formula, space group, functional, remark, V/N [Å3/atom], experiment
Hg₃Se₂Te, Cm, r²SCANh, -, 31.2, -
Hf₃TaSe₆Te₂, P2/m, rev-vdW-DF2, -, 25.8, -
As₂Te₅, Fdd2, DFT (PBEsol), -, 37.1, -
SrLaF5, C2/c, BEEF-vdW, -, 16.1, -
wurtzite ZnO, P63mc, AM05, -, 11.9, "volume = 11.90 Å³/atom (293 K, diffraction)"
Mo₄ZrN₄, I4/m, HSEsol, -, 10.7, -
Au₂CrO₂, P3̄m1, MACE-MPA-0 (machine-learned potential), -, 13.7, -
VInF₃, Pm3̄m, HSE06 hybrid DFT, -, 14.9, -
ZnSb₂, Immm, r2SCAN meta-GGA, -, 24.7, -
KH2I, Pmmn, SevenNet-l3i5+D3(BJ) (machine-learned potential), doubtful: it relaxed to a cell whose proportions differ from the given one's by over 8%, 30.6, -
Ba₂LaTaO₆, Fm3̄m, PET-OMat-S (machine-learned potential), -, 16.8, -
TaV2Mn, Immm, r²SCAN+rVV10, -, 13.6, -